First-principles data

Q: What does DFT-r2SCAN give for monoclinic PrY₃S₆ in No. 11?
A: The highest phonon frequency ω_max is 362 cm-1, the highest longitudinal-optic mode frequency at the Brillouin zone centre is 362 cm-1, the average phonon frequency ⟨ω⟩ is 193 cm-1, the Debye temperature from the mean phonon frequency is 370 K, the widest phononic band gap is 0 cm-1 and the zero-point energy (ZPE) is 35.9 meV/atom.

Q: What does r2SCAN+U+rVV10 give for monoclinic K₂Co(CO₃)₂·4H₂O in No. 14?
A: The highest phonon frequency ω_max is 3422 cm-1, the highest longitudinal-optic mode frequency at the Brillouin zone centre is 3422 cm-1, the average phonon frequency ⟨ω⟩ is 893 cm-1, the Debye temperature from the mean phonon frequency is 1714 K, the widest phononic band gap is 1156 cm-1 and the zero-point energy (ZPE) is 166.1 meV/atom.

Task: estimate the DFT-r2SCAN result for monoclinic LiBa₃IrO₆ in No. 15.
Answer: highest phonon frequency ω_max 661 cm-1, average phonon frequency ⟨ω⟩ 270 cm-1, Debye temperature from the mean phonon frequency 518 K, widest phononic band gap 55 cm-1, zero-point energy (ZPE) 50.2 meV/atom and cV(298 K) 0.328 J/g·K

Task: estimate the r2SCAN+rVV10 result for hexagonal In₂TeSe in No. 187.
Answer: highest phonon frequency ω_max 215 cm-1, average phonon frequency ⟨ω⟩ 118 cm-1, Debye temperature from the mean phonon frequency 226 K, widest phononic band gap 16 cm-1, zero-point energy (ZPE) 21.9 meV/atom and cV(298 K) 0.221 J/g·K

Task: estimate the DFT-r2SCAN result for monoclinic MnCrVSe₄ in No. 8.
Answer: highest phonon frequency ω_max 266 cm-1, average phonon frequency ⟨ω⟩ 158 cm-1, Debye temperature from the mean phonon frequency 303 K, widest phononic band gap 0 cm-1, zero-point energy (ZPE) 29.4 meV/atom and cV(298 K) 0.349 J/g·K

Q: What does r2SCAN+rVV10 give for tetragonal Sr₅As₂OS in No. 123?
A: The highest phonon frequency ω_max is 498 cm-1, the highest longitudinal-optic mode frequency at the Brillouin zone centre is 436 cm-1, the average phonon frequency ⟨ω⟩ is 143 cm-1, the Debye temperature from the mean phonon frequency is 274 K, the widest phononic band gap is 79 cm-1 and the zero-point energy (ZPE) is 26.5 meV/atom.

Task: estimate the r2SCAN+U result for Sr2PbO4-type Mn₂GeO₄.
Answer: highest phonon frequency ω_max 678 cm-1, average phonon frequency ⟨ω⟩ 351 cm-1, Debye temperature from the mean phonon frequency 673 K, widest phononic band gap 0 cm-1, zero-point energy (ZPE) 65.2 meV/atom and cV(298 K) 0.549 J/g·K

Task: estimate the DFT-r2SCAN result for monoclinic Ca₅P₈ in No. 12.
Answer: highest phonon frequency ω_max 497 cm-1, highest longitudinal-optic mode frequency at the Brillouin zone centre 497 cm-1, average phonon frequency ⟨ω⟩ 236 cm-1, Debye temperature from the mean phonon frequency 452 K, widest phononic band gap 49 cm-1 and zero-point energy (ZPE) 43.8 meV/atom

Task: estimate the r2SCAN+rVV10 result for monoclinic Sn₄TeSeS₂ in No. 10 (remark: has imaginary modes; may be too low, without LO-TO splitting).
Answer: highest phonon frequency ω_max 217 cm-1

Task: estimate the DFT-r2SCAN result for triclinic AgSn₄(PO₄)₆ in No. 2 (remark: may be too low, without LO-TO splitting).
Answer: highest phonon frequency ω_max 1221 cm-1

Task: estimate the DFT-r2SCAN result for trigonal Pr₂O₂(CN₂) in No. 164.
Answer: highest phonon frequency ω_max 2199 cm-1, highest longitudinal-optic mode frequency at the Brillouin zone centre 2199 cm-1, average phonon frequency ⟨ω⟩ 433 cm-1, Debye temperature from the mean phonon frequency 830 K, widest phononic band gap 715 cm-1 and zero-point energy (ZPE) 80.5 meV/atom

Q: What does DFT-r2SCAN give for Ba2Cu2SeSF2 in P4mm?
A: The highest phonon frequency ω_max is 365 cm-1, the highest longitudinal-optic mode frequency at the Brillouin zone centre is 365 cm-1, the average phonon frequency ⟨ω⟩ is 148 cm-1, the Debye temperature from the mean phonon frequency is 283 K, the widest phononic band gap is 21 cm-1 and the zero-point energy (ZPE) is 27.4 meV/atom.

Q: What does DFT-r2SCAN give for orthorhombic PbGa₂O₄ in No. 40?
A: The highest phonon frequency ω_max is 806 cm-1, the highest longitudinal-optic mode frequency at the Brillouin zone centre is 794 cm-1, the average phonon frequency ⟨ω⟩ is 333 cm-1, the Debye temperature from the mean phonon frequency is 639 K, the widest phononic band gap is 56 cm-1 and the zero-point energy (ZPE) is 62.0 meV/atom.

Q: What does r2SCAN+rVV10 give for monoclinic BaYAuTe₃ in No. 11?
A: The highest phonon frequency ω_max is 192 cm-1, the highest longitudinal-optic mode frequency at the Brillouin zone centre is 192 cm-1, the average phonon frequency ⟨ω⟩ is 92 cm-1, the Debye temperature from the mean phonon frequency is 176 K, the widest phononic band gap is 0 cm-1 and the zero-point energy (ZPE) is 17.0 meV/atom.

Task: estimate the DFT-r2SCAN result for monoclinic Sr₂PtSnO₆ in No. 14.
Answer: highest phonon frequency ω_max 731 cm-1, average phonon frequency ⟨ω⟩ 312 cm-1, Debye temperature from the mean phonon frequency 599 K, widest phononic band gap 96 cm-1, zero-point energy (ZPE) 58.1 meV/atom and cV(298 K) 0.344 J/g·K

Task: estimate the r2SCAN+U result for tantalite-(Mn) (MnTa₂O₆).
Answer: highest phonon frequency ω_max 877 cm-1, average phonon frequency ⟨ω⟩ 368 cm-1, Debye temperature from the mean phonon frequency 707 K, widest phononic band gap 0 cm-1, zero-point energy (ZPE) 68.5 meV/atom and cV(298 K) 0.330 J/g·K

Q: What does DFT-r2SCAN give for monoclinic BiRuO₄ in No. 7?
A: The highest phonon frequency ω_max is 711 cm-1, the highest longitudinal-optic mode frequency at the Brillouin zone centre is 709 cm-1, the average phonon frequency ⟨ω⟩ is 321 cm-1, the Debye temperature from the mean phonon frequency is 616 K, the widest phononic band gap is 19 cm-1 and the zero-point energy (ZPE) is 59.7 meV/atom.

Q: What does DFT-r2SCAN give for delafossite AgScO₂ in No. 166?
A: The highest phonon frequency ω_max is 689 cm-1, the highest longitudinal-optic mode frequency at the Brillouin zone centre is 689 cm-1, the average phonon frequency ⟨ω⟩ is 313 cm-1, the Debye temperature from the mean phonon frequency is 601 K, the widest phononic band gap is 0 cm-1 and the zero-point energy (ZPE) is 58.2 meV/atom.

Task: estimate the DFT-r2SCAN result for Y2VO4(AsO4) in I-4m2.
Answer: highest phonon frequency ω_max 957 cm-1, highest longitudinal-optic mode frequency at the Brillouin zone centre 953 cm-1, average phonon frequency ⟨ω⟩ 393 cm-1, Debye temperature from the mean phonon frequency 754 K, widest phononic band gap 263 cm-1 and zero-point energy (ZPE) 73.1 meV/atom

Q: What does r2SCAN+rVV10 give for monoclinic SnHPO₄ in No. 14?
A: The highest phonon frequency ω_max is 2967 cm-1, the highest longitudinal-optic mode frequency at the Brillouin zone centre is 2967 cm-1, the average phonon frequency ⟨ω⟩ is 610 cm-1, the Debye temperature from the mean phonon frequency is 1170 K, the widest phononic band gap is 1462 cm-1 and the zero-point energy (ZPE) is 113.4 meV/atom.

Q: What does r2SCAN+rVV10 give for rhombohedral Cs₄Bi₂CdCl₁₂ in No. 166?
A: The highest phonon frequency ω_max is 297 cm-1, the average phonon frequency ⟨ω⟩ is 108 cm-1, the Debye temperature from the mean phonon frequency is 207 K, the widest phononic band gap is 42 cm-1, the zero-point energy (ZPE) is 20.1 meV/atom and the cV(298 K) is 0.308 J/g·K.

Q: What does r2SCAN+rVV10 give for rhombohedral InTe in No. 160?
A: The highest phonon frequency ω_max is 206 cm-1, the average phonon frequency ⟨ω⟩ is 107 cm-1, the Debye temperature from the mean phonon frequency is 205 K, the widest phononic band gap is 33 cm-1, the zero-point energy (ZPE) is 19.9 meV/atom and the cV(298 K) is 0.200 J/g·K.
Experimentally, InTe (I4/mcm) has a Debye temperature of 169 K (single crystal, calorimetric, T^3 term of the specific heat).

Q: What does DFT-r2SCAN give for CuPt-ordered GaAlAs₂?
A: The highest phonon frequency ω_max is 385 cm-1, the highest longitudinal-optic mode frequency at the Brillouin zone centre is 385 cm-1, the average phonon frequency ⟨ω⟩ is 211 cm-1, the Debye temperature from the mean phonon frequency is 405 K, the widest phononic band gap is 65 cm-1 and the zero-point energy (ZPE) is 39.2 meV/atom.

Q: What does r2SCAN+U give for Na2UBr6 in P-3m1?
A: The highest phonon frequency ω_max is 211 cm-1, the highest longitudinal-optic mode frequency at the Brillouin zone centre is 211 cm-1, the average phonon frequency ⟨ω⟩ is 100 cm-1, the Debye temperature from the mean phonon frequency is 193 K, the widest phononic band gap is 32 cm-1 and the zero-point energy (ZPE) is 18.7 meV/atom.